When CrWN2 (space group P-3m1) (+1% uniaxial strain along [0001]) is calculated with PBEsol (remark: doubtful), the cell length a is 2.765 Å, the c-axis lattice parameter is 5.443 Å, the ρ_calc is 12.16 g cm⁻³, the average nearest-neighbor distance is 2.068 Å, the shortest bond length from W to its first coordination sphere is 2.160 Å and the longest W bond length in the first coordination shell is 2.160 Å. When alpha-lithium nitride is calculated with PBEsol, the hole conductivity effective mass (directional harmonic mean) is 1.348 m_e. We ran SCAN on LaHf2TaO8 (space group I-4) (remark: doubtful) and found that its electron effective mass m* is 2.17 m_e. When Li6NBr3 (space group I4/m, no. 87) (starting from the monoclinic Cm structure) is calculated with LDA, the heat of formation is -1.32 eV/atom. When MgTi4O8 (space group R-3m, no. 166) (+0.5% isotropic strain within the (0001) plane) is calculated with MACE-MPA-0 (machine-learned potential), the E_strain is 0.555 meV atom⁻¹ and the average in-plane normal stress (+ tensile, − compressive) is 1.509 GPa. We ran PET-OMat-S (machine-learned potential) on wurtzite indium phosphide (+4.5% [0001] uniaxial strain) and found that its lowest zone-centre optic mode frequency (negative when imaginary) is 55.96 cm^-1. When Ti3Nb2N5 (space group Immm, no. 71) (+1% isotropic strain within the (001) plane) is calculated with r2SCAN, the longest N bond length in the first coordination shell is 2.218 Å and the strain along the (001) plane normal is -0.807 %. As measured, unstrained Pr2O3 (P321) has a volume of 15.40 Å³/atom (diffraction). We ran PBEsol on Pr2O3 (praseodymium(III) oxide) (space group P-3m1, no. 164) (+0.5% [0001] uniaxial strain) and found that its volume is 14.5 Å³ per atom. We ran PBE+D3(BJ) on TaNBr (space group P3m1, no. 156) (at a pressure of 3 GPa) and found that its ΔV/V_0 is -4.571 %. When Al4Se3S (space group P3m1) is calculated with PBE+D3(BJ), the bulk elastic modulus is 32 GPa. When Re2S3Te (space group Imm2) is calculated with PET-OMat-S (machine-learned potential) (remark: doubtful: it includes the strain energy of another functional's geometry), the heat of formation is -0.16 eV/atom. When ordered Sc0.875In0.125N (space group R-3m, no. 166) (applied [0001]–[1-100] shear of +1.12%) is calculated with PBE (remark: doubtful: the gap is so narrow that the bands may be inverted), the electron effective mass m* is 0.33 m_e.